DFT results

GGA-PBEsol run on SrLaPd2Sb2 (space group P-3m1) finished: elastic constant C33 = 79.48 GPa, elastic constant C44 = 30.23 GPa, Poisson's ratio (Hill average) = 0.332, longitudinal speed of sound in a polycrystal = 3.817 km/s, transverse speed of sound in a polycrystal = 1.915 km/s, elastic Debye temperature = 217.1 K
PET-MAD-S 1.6 (machine-learned potential) run on ZrTa2MoB4 (space group Pmm2) finished: bulk modulus = 224 GPa
r²SCAN run on BaY2O4 (barium yttrium oxide) (space group Fd-3m), +1.5% (110) biaxial strain finished: volume = 17.9 Å³ per atom
GGA-PBEsol run on ZrGa2 (space group P6/mmm) finished: volume = 17.3 Å³ per atom [measured: ZrGa2 (Cmmm): volume = 17.69 Å³/atom (diffraction)]
LDA run on BaLa2SnO6 (space group R3) finished: volume = 16.2 Å³ per atom
r²SCAN run on BSbO4 (space group F-43m) finished: lowest optical phonon at the zone centre (negative if imaginary) = -192.2 cm⁻¹, mean electronic relative permittivity = 2.529, long-wavelength refractive index (mean over directions) = 1.590, birefringence (extraordinary less ordinary index) = 0.000
EAM (force field) run on NiAg5 (space group Cmmm) finished: volume = 16.3 Å³ per atom
LDA run on HfS2 (hafnium disulfide) (space group R-3m) finished: computed smallest direct gap = 1.809 eV
GGA-PBEsol run on Rb2SrOsO6 (space group Fm-3m) finished: formation energy = -1.73 eV per atom
r²SCAN run on InGa3N3As (space group P3m1) finished: computed band gap = 0.00 eV
MACE-MPA-0 (machine-learned potential) run on TiV2Cr (space group P4/mmm) (remark: doubtful: the cell is unstable against strain in DFT) finished: elastic constant C44 = 16.60 GPa, Poisson's ratio (Hill average) = 0.388, longitudinal speed of sound in a polycrystal = 5.499 km/s, transverse speed of sound in a polycrystal = 2.356 km/s, elastic Debye temperature = 331.4 K
GGA-PBEsol run on Ca2CoZnO2Se2 (space group P3m1) (remark: not the ground state) finished: lowest optical phonon at the zone centre (negative if imaginary) = 56.60 cm⁻¹
SevenNet-l3i5 (machine-learned potential) run on ordered Mg0.6Zn0.4S (space group I-4m2) finished: formation energy = -1.17 eV per atom
r²SCAN run on Sr4Zn3HgAs4 (space group P1) finished: hole mass (harmonic mean over directions) = 0.712 m_e
optB86b-vdW run on IrCoGeSi (space group Pmn21) finished: formation energy = -0.41 eV per atom
OFR2 run on YGaN2 (space group P2/m) finished: hole mass (harmonic mean over directions) = 0.356 m_e
r2SCAN+SOC run on HfTa2WC4 (space group Pmm2) finished: formation energy = -0.60 eV per atom
PET-MAD-S 1.6+D3(BJ) (machine-learned potential) run on SbGaF6 (space group R-3) finished: volume = 13.6 Å³ per atom
r2SCAN+SOC run on Ti3N (space group R-3c) finished: volume = 13.8 Å³ per atom
r2SCAN-L run on LiZrIrNi (space group F-43m) finished: formation energy = -0.47 eV per atom
r²SCAN run on Mg2CdO3 (space group P-3m1) finished: mean electronic relative permittivity = 3.776, long-wavelength refractive index (mean over directions) = 1.943, birefringence (extraordinary less ordinary index) = 0.018
GGA-PBEsol run on Ga4AlP5 (space group I-4) finished: bulk modulus = 85 GPa
r²SCAN run on AgTi4 (space group I4/mmm) (remark: without LO-TO splitting) finished: highest zone-center phonon frequency = 250 cm⁻¹
SevenNet-l3i5 (machine-learned potential) run on Sc3AlO6 (space group P-3m1) finished: bulk modulus = 157 GPa